First-principles data

DFT (r2SCAN) run on fluorite-type CoSi2 (Fm-3m), no spin finished: volume per atom = 12.5 A^3/atom [lab value: CoSi2 (Fm-3m): volume 12.87 Å³/atom (diffraction)]
r2SCAN+U run on orthorhombic potassium tetrafluoroferrate(III) (KFeF4) (Cmcm) finished: volume per atom = 15.3 A^3/atom [lab value: KFeF4 (Pmn21): volume 15.11 Å³/atom (diffraction)]
DFT (r2SCAN) run on Sr2Sc2O5 (C2/m) finished: volume per atom = 14.0 A^3/atom
DFT (r2SCAN) run on Rh3Ge4 (Pnma) finished: volume per atom = 15.7 A^3/atom
r2SCAN+rVV10 run on BaLa2PtO5 (P4/mbm) finished: volume per atom = 15.6 A^3/atom [lab value: volume 15.73 Å³/atom (diffraction)]
DFT (r2SCAN) run on orthorhombic radium tin oxide Ra3SnO4 (Pmn2_1) finished: volume per atom = 21.9 A^3/atom
DFT (r2SCAN) run on TiGeO4 (Cmmm) finished: volume per atom = 9.9 A^3/atom
DFT (r2SCAN) run on tetragonal sodium tin selenide Na4SnSe4 (P-42_1c) finished: volume per atom = 27.1 A^3/atom
DFT (r2SCAN) run on monoclinic scandium hafnium nitride Sc2Hf3N4 (C2/m) finished: volume per atom = 12.8 A^3/atom
DFT (r2SCAN) run on rhombohedral lanthanum tantalum oxide La6TaO12 (R-3) finished: volume per atom = 16.1 A^3/atom
r2SCAN+rVV10 run on sulvanite-type copper vanadium selenide finished: volume per atom = 21.2 A^3/atom
DFT (r2SCAN) run on orthorhombic CaVO3 (Pnma) finished: volume per atom = 10.7 A^3/atom
r2SCAN+rVV10 run on orthorhombic sodium copper hafnium selenide NaCuHf2Se5 (Cmcm) finished: volume per atom = 23.0 A^3/atom [lab value: volume 23.10 Å³/atom (diffraction)]
DFT (r2SCAN) run on orthorhombic Na-Pt-Ga compound NaPt2Ga4 (Pnma) finished: volume per atom = 17.2 A^3/atom
DFT (r2SCAN) run on NiGeTeO6 (P42nm) finished: volume per atom = 10.2 A^3/atom
DFT (r2SCAN) run on tetragonal titanium germanide Ti3Ge2 (P4/mbm) finished: volume per atom = 16.0 A^3/atom
r2SCAN+rVV10 run on cubic Ti-Ta-Re compound TiTaRe2 (Fm-3m) finished: volume per atom = 15.5 A^3/atom
hybrid DFT (HSE06) run on La3Sb5O12 (I-43m) finished: volume per atom = 17.5 A^3/atom
HSE06+D3 run on tetragonal copper mercury selenide CuHgSe2 (I-42d) finished: volume per atom = 23.3 A^3/atom
DFT (r2SCAN) run on MgAg3Au2 (R32) finished: volume per atom = 17.4 A^3/atom
r2SCAN+rVV10 run on tetragonal Ba-Sr-Zn compound Ba4Sr3Zn (P4/mmm) finished: volume per atom = 52.9 A^3/atom
rev-vdW-DF2 run on tetragonal Bi2OSe2 (P4/nmm) finished: volume per atom = 24.3 A^3/atom
DFT (r2SCAN) run on monoclinic barium protactinium phosphide Ba2PaP3 (C2/m) finished: volume per atom = 30.1 A^3/atom
r2SCAN+rVV10 run on orthorhombic La-Mg-In compound La2MgIn3 (Fmmm) finished: volume per atom = 27.9 A^3/atom
DFT (r2SCAN) run on orthorhombic Y-Fe-Co compound Y2FeCo2 (Immm) finished: volume per atom = 18.1 A^3/atom
DFT (r2SCAN) run on monoclinic diantimony pentoxide (Sb2O5) (C2/c), spin polarization neglected finished: volume per atom = 11.5 A^3/atom [lab value: Sb2O5 (C2/c): volume 11.37 Å³/atom (diffraction)]
hybrid DFT (HSE06) run on rhombohedral zinc manganese fluoride ZnMnF6 (R-3) finished: volume per atom = 12.5 A^3/atom
r2SCAN+rVV10 run on tetragonal AgCuZnGeSe4 (I-4) finished: volume per atom = 22.9 A^3/atom
DFT (r2SCAN) run on tetragonal Rh-Zn-Al compound Rh2ZnAl (P4/mmm) finished: volume per atom = 13.2 A^3/atom
DFT (r2SCAN) run on monoclinic ordered TiGe0.25Si0.75 (P2_1/m) finished: volume per atom = 15.0 A^3/atom
DFT (r2SCAN) run on L21 Ni2MnIn finished: volume per atom = 13.7 A^3/atom [lab value: volume 13.96 Å³/atom (diffraction)]
DFT (r2SCAN) run on hexagonal scandium germanide Sc5Ge3 (P6_3/mcm), spin polarization neglected finished: volume per atom = 20.1 A^3/atom